optB88-vdW predicts that AsC$_{3}$Hf$_{2}$Zr$_{2}$ in R$\bar{3}$m has a volume of 14.6 Å³ per atom.
PET-MAD-S 1.6 (machine-learned potential) gives BaClGeHf in R3m a volume of 26.7 Å³ per atom.
PBE+U predicts that Gd$_{2}$O$_{5}$Se$_{2}$Ti$_{2}$ in I4/mmm has a volume of 16.3 Å³ per atom.
PBE predicts that GeSi$_{3}$ in R3m (ε$_{biax}$ = +3% in the (0001) plane, all other strains zero) has a lowest Γ-point phonon frequency excluding acoustic modes (imaginary reported as negative) of 97.07 cm⁻¹.
revPBE+D3(BJ) predicts that zincblende SeZn in F$\bar{4}$3m has a calculated band gap of 1.50 eV. In experiments on it, the band gap is 2.8 eV (0 K).
PBE gives MgIn2SbP in P63mc a ΔE$_{f}$ of -0.16 eV/atom.
PBEsol predicts that Ga$_{3}$PSb$_{2}$ in Imm2 ((010) biaxial strain, ε = -2.4%) has a strain energy of 12.57 meV per atom and a mean in-plane normal stress in the tension-positive convention of -3.270 GPa.
PBE predicts that Al$_{2}$O$_{6}$ScY in P$\bar{3}$m1 (under 10 GPa pressure) has a volume of 10.8 Å³ per atom.
PBEsol predicts that M'-GdO$_{4}$Ta ((100) biaxial strain, ε = +3%) has a volume of 12.9 Å³ per atom. As measured, unstrained GdO4Ta (P2/c) has a volume of 12.61 Å³/atom (diffraction).
PBE predicts that hieratite (F$_{6}$K$_{2}$Si) (+1.6% strain applied along the [001] axis) (remark: without LO-TO splitting) has a highest optical phonon frequency at Γ of 700 cm⁻¹. Experiment gives unstrained F6K2Si (cubic, Fm-3m) a highest zone-centre phonon of 722 cm⁻¹ (powder, infrared and INS).
PBEsol gives rhombohedral AlF$_{3}$ ((0001) biaxial strain, ε = +1%) (remark: without LO-TO splitting) a highest optical phonon frequency at Γ of 696 cm⁻¹.
SevenNet-0 (machine-learned potential) gives ε-FeSi (-3% strain applied along the [111] axis) (remark: without LO-TO splitting) a highest optical phonon frequency at Γ of 419 cm⁻¹. Experiment gives unstrained FeSi (cubic B20, P213) a highest zone-centre phonon of 454 cm⁻¹ (single crystal, 4 K, far-infrared reflectivity).
PBEsol gives C$_{2}$SiSn in P3m1 (constrained to the PbSiC$_{2}$ lattice) a single-crystal elastic constant C13 of 25.06 GPa, a single-crystal elastic constant C33 of 328.0 GPa and a single-crystal elastic constant C44 of 90.25 GPa.
LDA gives h-NSc in P6$_{3}$/mmc a calculated band gap of 0.22 eV. Measurements on NSc (Fm-3m) find a band gap of 0.9 eV.
PBEsol predicts that orthorhombic Li2HgGeO4 in C2221, #20 (uniaxial strain ∥ [010]: +1.5%) has a volume of 12.7 Å³ per atom.
EAM (force field) gives Al$_{3}$CoNi$_{2}$ in P2/m a volume of 11.5 Å³ per atom.
WC gives PdAu7 in Cmmm (-2% uniaxial strain along [100]) a N(E) within ~0.2 eV of E$_{F}$ of 0.317 states/eV per atom and a uniaxial normal stress (compression negative) of -1.044 GPa.
PBE predicts that AlO$_{3}$Sc in R3c has a directional harmonic mean hole mass ⟨1/m$_{h}$*⟩⁻¹ of 1.095 mₑ, a G$_{VRH}$ of 98.36 GPa, an E$_{VRH}$ of 249.2 GPa, a single-crystal elastic constant C11 of 363.3 GPa and a single-crystal elastic constant C12 of 163.8 GPa. When AlO3Sc (perovskite, Pnma) is measured, the shear modulus is 140 GPa (isotropic aggregate).
GLLB-SC gives AlGaN$_{2}$ in Pmn2$_{1}$ ((100) biaxial strain, ε = +3%) an electron effective mass m* of 0.25 mₑ.
MACE-MPA-0 (machine-learned potential) gives Pd2Ni3 in R-3m a single-crystal elastic constant C44 of 73.02 GPa.
r2SCAN predicts that O$_{7}$Pb$_{3}$Zr$_{2}$ in I4/mmm has an electron effective mass m* of 0.43 mₑ.
r2SCAN predicts that HfO$_{3}$Sr in Imma (remark: doubtful: it includes the strain energy of another functional's geometry) has a total energy with respect to the I4/mcm structure of -2.12 meV per atom.
PET-OMat-S (machine-learned potential) gives Mg$_{4}$STe$_{3}$ in P$\bar{4}$m2 ((001) biaxial strain, ε = +0.75%) a strain energy of 0.405 meV per atom and a mean in-plane normal stress in the tension-positive convention of 0.278 GPa.
LAK gives CsCl-type AuLi a calculated band gap of 0.00 eV.
PBE0@PBE gives monoclinic Ga$_{2}$O$_{3}$ (ε$_{biax}$ = +4.5% in the (001) plane, all other strains zero) a calculated band gap of 3.85 eV. When unstrained Ga2O3 (C2/m) is measured, the band gap is 4.98 eV.
r2SCAN predicts that ZrWN2 in P3m1 has a ΔE$_{f}$ of -0.84 eV/atom.
PBE predicts that Co$_{4}$NiSi$_{4}$V$_{3}$ in Pm ((001) biaxial strain, ε = -1.6%) has a d$_{max}$ from V to its first coordination shell of 3.093 Å and an out-of-plane strain normal to (001) of 1.487 %.
r2SCAN predicts that N$_{11}$Si$_{6}$Y$_{3}$ in P4bm (under 9 GPa pressure) has a volume strain ε$_{V}$ of -5.453 %.
PBEsol gives MgSiP2 in R-3m a ΔE$_{f}$ of -0.27 eV/atom.
r2SCAN+D3(BJ) gives F$_{4}$Sn in I4/mmm (under 2 GPa pressure) a lattice constant a of 4.050 Å, a mass per unit volume of 5.261 g/cm^3 and an average distance from each atom to its closest neighbor of 1.949 Å. Measurements on F4Sn (F4Sn type, I4/mmm) at ambient pressure find a = 4.048, c = 7.93 Å. Measurements on F4Sn (tetragonal, I4/mmm) at ambient pressure find a density of 4.78 g/cm³ (298 K).
PET-MAD-S 1.6 (machine-learned potential) predicts that CaLaAuSi3 in Amm2 has a ΔE$_{f}$ of -0.72 eV/atom.
vdW-DF-cx predicts that Mg2CdSn2S5 in I4/mmm has a N(E) within ~0.2 eV of E$_{F}$ of 0.139 states/eV per atom.